Simulation summary

Q: What does MS2 give for LiNbFeSn in F-43m (+1% (001) biaxial strain)?
A: The calculated minimum direct band gap is 1.334 eV.

Q: What does PBEsol give for Ga4B3As7 in R3m (-2% (0001) biaxial strain)?
A: The average volume per atom is 18.1 Å^3/atom.

Q: What does HSE06 give for RbNaCuP in P21/m?
A: The E_form is -0.37 eV atom⁻¹.

Task: estimate the HSE06+D3 result for C13H10N4Te5 in C2 (+0.75% (010) biaxial strain).
Answer: calculated band gap 1.97 eV

Task: estimate the MACE-MPA-0 (machine-learned potential) result for Mo5Ni in C2/m.
Answer: frequency of the lowest Γ-point optical mode (negative values denote imaginary frequencies) -68.80 1/cm

Task: estimate the HSE06 result for Sn2Sb2Te5 in P-3m1.
Answer: calculated band gap 0.49 eV

Task: estimate the PBEsol result for ZrFe2In in P4/mmm.
Answer: crystallographic density Dx 8.899 g/cm³, mean nearest-neighbour distance 2.683 Å, unit-cell edge length a 4.276 Å, lattice parameter c 3.243 Å and average of the 14 shortest interatomic distances from the Zr site 2.860 Å

Task: estimate the PBEsol result for Ti5MoRh4 in P4/mmm.
Answer: average volume per atom 14.6 Å^3/atom

Task: estimate the PET-OMat-S (machine-learned potential) result for Hf2C3 in Cmcm.
Answer: E_form -0.09 eV atom⁻¹

Q: What does r2SCAN give for ordered Cd0.75Zn0.25S0.75Te0.25 in P3m1 (under uniaxial strain of -1% in the [11-20] direction)?
A: The E_strain is 0.431 meV atom⁻¹ and the tension-positive uniaxial stress is -0.465 GPa.

Q: What does r2SCAN-L give for Ti2ZnN MAX phase (+1.12% shear deformation between [0001] and [11-20])?
A: The N(E) within ~0.2 eV of EF is 0.538 states/eV per atom.

Q: What does MS-B86bl give for NbV8Mo in C2/m?
A: The N(E) within ~0.2 eV of EF is 1.409 states/eV per atom.

Q: What does r2SCAN give for Nb6NiCu in Pm-3?
A: The incompressibility is 184 GPa.

Task: estimate the HSE06+D3(BJ) result for SbS2 in C2/m (+3% (001) biaxial strain).
Answer: calculated minimum direct band gap 1.691 eV

Task: estimate the SevenNet-l3i5 (machine-learned potential) result for TiMo5Al2 in P-4m2.
Answer: incompressibility 226 GPa

Task: estimate the LDA result for PuCoC2 in Amm2 (+2.25% (001) biaxial strain).
Answer: N(E) within ~0.2 eV of EF 1.899 states/eV per atom, average vF 0.805 10⁵ m/s, degree of spin polarisation around EF 84.87 % and maximum site-projected spin moment 4.707 μB

Q: What does PBEsol+D3(BJ) give for AuIn3P2Te2 in P-4m2?
A: The frequency of the lowest Γ-point optical mode (negative values denote imaginary frequencies) is 11.52 1/cm.

Task: estimate the r2SCAN result for Rb2SnH5F in I4mm.
Answer: median of the energy distribution of optical transitions 8.067 eV

Q: What does r2SCAN+D3(BJ) give for C26H16S2 in P21/c?
A: The average volume per atom is 10.1 Å^3/atom.
Experimentally, it has a volume of 10.39 Å³/atom (173 K, diffraction).

Q: What does r2SCAN give for YMnGe2 in Cmcm (remark: not the ground state)?
A: The N(E) within ~0.2 eV of EF is 0.474 states/eV per atom, the degree of spin polarisation around EF is -21.76 % and the maximum site-projected spin moment is 3.281 μB.

Q: What does PET-OMat-S (machine-learned potential) give for TiRh5Ni2 in I4/mmm?
A: The incompressibility is 214 GPa.

Task: estimate the PBEsol+SOC result for iron monoboride in Cmcm (magnetic configuration: parallel).
Answer: magnetic moment 0.56 μ_B/atom
Experimentally, FeB (Pnma) has a saturation moment per atom of 0.56 μB (extrapolated to 0 K).

Q: What does HSE06 give for Al4N2PAs in R3m?
A: The calculated band gap is 0.00 eV.

Q: What does mTASK give for Li4CuBr5 in R3m (under uniaxial strain of +2% in the [11-20] direction)?
A: The calculated band gap is 3.05 eV.